First-principles data

- RuIn3 in P4_2/mnm, #136: r2SCAN atomic volume 22.6 Å³ per atom
- orthorhombic cesium aluminum hydride: PET-OMat-S+D3(BJ) (machine-learned potential) E_f -0.26 eV atom⁻¹ [experiment: CsAlH4 (phase not stated): formation enthalpy = -165 kJ/mol (298 K)]
- HfNCl (hafnium nitride chloride) in Pmmn, #59, 2D form, 2 layers: PBE0@PBE theoretical minimum direct band gap 4.028 eV [experiment: bulk HfNCl (R-3m): smallest direct gap = 4.0 eV (powder, optical spectroscopy)]
- Sb4S3Te3 in Cm, neutral S-on-Te antisite (site 2 of 3), 30-atom cell: PBE+D3(BJ) average outward breathing displacement of the defect's nearest neighbours -0.077 angstrom, maximum atomic displacement in the host lattice 0.078 angstrom
- MnFeTe2 in P-3m1, (10-10) surface, 10.6 Å film: PBEsol (remark: doubtful) N(E) within ~0.2 eV of EF 0.758 states/eV per atom, spin polarization near the Fermi level -18.84 %
- ordered Ge0.25Si0.75O2 in C2/m, #12: LDA unit cell dimension a 8.420 angstrom, unit-cell edge length b 5.451 angstrom, lattice parameter c 4.222 angstrom
- Sr2ZrTiO6 in I4/m: PBEsol mean electronic dielectric constant ε∞ 5.389, direction-averaged n(0) 2.321, birefringence (ne − no) 0.019
- SiO2 in P1, Sb substituting for Si (site 3 of 4), 1 in 8: revPBE (remark: doubtful: it includes the strain energy of another functional's geometry) substitutional energy 6.06 eV